Simulation summary

* Pt5Ni2 [I4/mmm], +0.5% uniaxial strain along [110]: DFT (PBEsol) N(E) within ~0.2 eV of EF 1.727 states/eV per atom, DOS spin polarization near EF -14.52 %, highest spin moment of any atom 0.596 μ_B, E(ε) − E(0) 0.193 meV atom⁻¹, σ (uniaxial, tension positive) 0.917 GPa
* BiNS2F6 [Cmmm]: GW (G0W0@HSE06) computed lowest direct band-gap energy E_dir 5.645 eV
* Pt8La2P [#38], [100] axis strained by +2.4%, remaining dimensions unchanged: rMS-RPBEl N(E) within ~0.4 eV of EF 0.466 states/eV per atom
* HgCd2MgS4 [#156], at the lattice parameters of MgCd2HgSe4: HSE06 hybrid DFT elastic stiffness constant C33 64.38 GPa, elastic stiffness constant C44 18.24 GPa, isotropic Poisson ratio (VRH) 0.233, speed of sound (longitudinal, polycrystalline) 3.722 km/s, speed of sound (shear waves, polycrystal) 2.196 km/s, Debye characteristic temperature from elastic data 237.2 K
* Zn2RbBr5 [#5]: PET-MAD-S 1.6 (machine-learned potential) average volume per atom 32.7 Å^3/atom
* zinc orthovanadate [#166], +1% biaxial strain parallel to (0001): DFT (PBEsol) E(ε) − E(0) 1.063 meV atom⁻¹, average in-plane stress (tensile positive) 2.001 GPa
* Ga4Ni5Mn [#123]: HSE06 hybrid DFT N(E) within ~0.2 eV of EF 0.267 states/eV per atom, DOS spin polarization near EF -15.29 %, highest spin moment of any atom 4.209 μ_B
* SbAs5S3Se6 [#8], [100] axis strained by +3%, remaining dimensions unchanged: HSE06+D3(BJ) computed band-gap energy 0.94 eV
* CuIr3Zr2Si4 [#115], +1% biaxial strain parallel to (001): r2SCAN+SOC N(E) within ~0.2 eV of EF 0.388 states/eV per atom
* CsCoS2 [Immm], -0.75% biaxial strain in the (100) plane: SOGGA magnetization M 0.21 μB per atom
* strontium nickelate [#221]: PBEsol+DMFT largest persistent d-electron local moment in the paramagnet 0.081 μ_B, max. instantaneous d moment 1.208 μ_B, QP mass enhancement 1.081
* half-Heusler TiNiGe [F-43m]: DFT (PBEsol) low-frequency dielectric constant 27.8
* ZnNi2Sc2 [#71]: PBEsol+DMFT largest persistent d-electron local moment in the paramagnet 0.033 μ_B, max. instantaneous d moment 0.987 μ_B, QP mass enhancement 1.080
* PbInS3 [#12]: rev-vdW-DF2 ΔEf -0.27 eV atom⁻¹
* BeAg2SnTe4 [C2]: DFT (PBEsol) configurational energy (I-42m ordering taken as zero) -32.41 meV atom⁻¹
* Rh7Mn [#225]: r2SCAN meta-GGA N(E) within ~0.4 eV of EF 1.169 states/eV per atom, highest spin moment of any atom 3.900 μ_B
* Sn2InAu3 [#191]: DFT-LDA computed band-gap energy 0.00 eV
* C10H12O8 [#2], 1.5 GPa: r2SCAN+D3(BJ) frequency of the lowest Γ-point optical mode (negative values denote imaginary frequencies) 63.28 1/cm
* Cu4Au3Si [#123]: PET-OMat-S (machine-learned potential) Hill-averaged shear modulus GH 22.39 GPa, Hill-averaged Young's modulus 63.57 GPa, elastic stiffness constant C11 171.5 GPa, elastic stiffness constant C12 103.9 GPa, elastic stiffness constant C13 125.0 GPa, elastic stiffness constant C33 135.7 GPa
* TiZrTa2Si4 [#6]: PET-OMAD-S (machine-learned potential) (remark: without LO-TO splitting) highest-frequency Γ mode without LO–TO splitting 442 1/cm
* alpha-silver gallium oxide [#166]: WC average volume per atom 12.1 Å^3/atom [measured: AgGaO2 (Pna21): volume = 13.59 Å³/atom (293 K, diffraction)]
* VRbN2 [#227]: SG4 (remark: without LO-TO splitting) highest-frequency Γ mode without LO–TO splitting 1067 1/cm
* potassium trichlorocuprate(I) [#139]: DFT (PBEsol) conduction-band effective mass 0.44 m_0
* mercurous iodide [#139], 2 GPa: GW (G0W0@r2SCAN) computed lowest direct band-gap energy E_dir 2.780 eV